We ran DFT (LDA) on zinc-blende ZnSe in F-43m (remark: doubtful) and found that its average ε$_∞$ is 7.489 and its directionally averaged long-wavelength refractive index is 2.736. Experimentally, it has an electronic permittivity of 5.9 and a refractive index of 2.41 (mid-infrared). When trigonal silver fulminate (AgNCO) is calculated with hybrid DFT (HSE06), the computed min. direct gap is 4.252 eV.